DFT (PBEsol) run on LiAg₃ in P6₃/mmc, no. 194 finished: theoretical band gap Eg = 0.00 eV
DFT (r2SCAN) run on YCoC2 in Amm2, (010) surface, 6.8 Å film finished: theoretical band gap Eg = 0.00 eV
PBE0@PBE run on Ga4TeSe3 in Cm finished: theoretical band gap Eg = 2.01 eV
DFT-LDA run on Sb₂SeTe₂ in R3m, no. 160, two-dimensional crystal, 2 layers finished: theoretical band gap Eg = 0.33 eV [experiment: bulk Sb2SeTe2 (alloy, R-3m): band gap 0.24 eV (300 K, infrared transmission)]
DFT (PBEsol) run on K₂AgInCl₆ in Fm3̄m, no. 225 finished: theoretical band gap Eg = 0.75 eV
HSEsol run on In₂GaAs₃(100) surface in Imm2, no. 44, 8.4 Å film finished: theoretical band gap Eg = 1.62 eV
WC run on GaAlN₂(112̄0) surface in R3m, no. 160, 9.5 Å film finished: theoretical band gap Eg = 1.97 eV
r2SCAN+D3(BJ) run on wolframite-type scandium orthotantalate(010) surface, 17.0 Å film finished: theoretical band gap Eg = 4.56 eV
DFT (r2SCAN) run on Nb₂WMo₂(110) surface in C2/m, no. 12, 8.5 Å film finished: theoretical band gap Eg = 0.00 eV
DFT (PBE) run on In₂AgSn(110) surface in P4/mmm, no. 123, 7.0 Å film finished: theoretical band gap Eg = 0.00 eV
DFT (PBE) run on Rh₃Si₂(0001) surface in P3̄m1, no. 164, 15.1 Å film finished: theoretical band gap Eg = 0.00 eV
DFT (PBEsol) run on RbZnBr3 in P63/mmc, (10-10) surface, 19.1 Å film finished: theoretical band gap Eg = 3.12 eV
WC run on elemental iron (Fe), (001) thin film, about 13 Å thick, with Mo for the outermost Fe finished: theoretical band gap Eg = 0.00 eV
DFT (PBE) run on KNa₃Au₈ in P3m1, no. 156 finished: theoretical band gap Eg = 0.00 eV
DFT (r2SCAN) run on Y2ScAlO6 in P-6m2, (11-20) surface, 5.3 Å film finished: theoretical band gap Eg = 3.46 eV
DFT-LDA run on Al₃In₃Ga₂N₈ in Cm, no. 8 finished: theoretical band gap Eg = 1.49 eV
DFT (PBE) run on HfZr₂TiO₈ in I4̄, no. 82 finished: theoretical band gap Eg = 3.40 eV
DFT (PBEsol) run on CdZn₄Se₅(100) surface in I4̄m2, no. 119, 6.2 Å film finished: theoretical band gap Eg = 1.83 eV [experiment: Cd0.2Zn0.8Se (alloy, zincblende, F-43m): band gap 2.37 eV (film, 300 K, spectroscopic ellipsometry)]
PBE+D4 run on In₄B₂As₅P in P1, no. 1 (remark: doubtful: so small a gap may close between the k-points) finished: theoretical band gap Eg = 0.03 eV
DFT (PBE) run on MgHgS₂(110) surface in P4/mmm, no. 123, 10.9 Å film finished: theoretical band gap Eg = 0.00 eV
PW91 run on BaZn₂As₂, (101) thin film, about 8 Å thick (on the ordered crystal's own axes) finished: theoretical band gap Eg = 0.66 eV
HSE06@PBE run on NaBiSSe(112̄0) surface in R3m, no. 160, 8.3 Å film finished: theoretical band gap Eg = 2.36 eV
HSE06@PBE run on cristobalite-like germanium(IV) selenide(110) surface in I4̄2d, no. 122, 10.2 Å film finished: theoretical band gap Eg = 2.31 eV [experiment: bulk GeSe2 (amorphous): optical gap 2.18 eV (298 K, Tauc gap)]
HSE06@PBE run on WZ aluminium arsenide finished: theoretical band gap Eg = 2.40 eV [experiment: AlAs (F-43m): band gap 2.16 eV]
DFT (PBEsol) run on Cs2GeCS in P-6m2 finished: theoretical band gap Eg = 0.00 eV
DFT (r2SCAN) run on manganese(IV) oxide (MnO₂), (100) thin film, about 9 Å thick, with S for the outermost O finished: theoretical band gap Eg = 0.00 eV
DFT (PBEsol) run on zirconium(IV) oxide (ZrO₂), (100) thin film, about 8 Å thick finished: theoretical band gap Eg = 3.57 eV
HSE06@PBE run on Bi₂Sb₂S₃Te₃ in C2/m, no. 12, two-dimensional crystal, 2 layers finished: theoretical band gap Eg = 0.90 eV
PBE+D3(BJ) run on Al2PCl in Pmn21 finished: theoretical band gap Eg = 0.67 eV
DFT (r2SCAN) run on AgTaO3 in R-3c, (11-20) surface, 8.2 Å film finished: theoretical band gap Eg = 2.16 eV
WC run on GaAl₂Sb₃(112̄0) surface in P3m1, no. 156, 4.3 Å film finished: theoretical band gap Eg = 1.40 eV
hybrid DFT (HSE06) run on InAlN₂(101̄0) surface in R3̄m, no. 166, 5.4 Å film (remark: doubtful: the step to a band edge, which was taken from another method's bands, may not hold here) finished: theoretical band gap Eg = 0.00 eV [experiment: Al0.5In0.5N (alloy, wurtzite, P63mc): optical gap 2.56 eV (film, sputtered on sapphire, degenerate n-type 10^20-10^21 cm-3, Burstein-Moss shifted)]